Calculated properties

the sodium copper titanium selenide NaCu3TiSe4 (P-43m, #215) was studied in r²SCAN, where its volume equals 22 Å³/atom.

Within r²SCAN, Sc2O3 (Pbcn) is found to have a volume of 11 Å³/atom. In the lab, Sc2O3 (Ia-3) shows a volume of 11.92 Å³/atom (diffraction).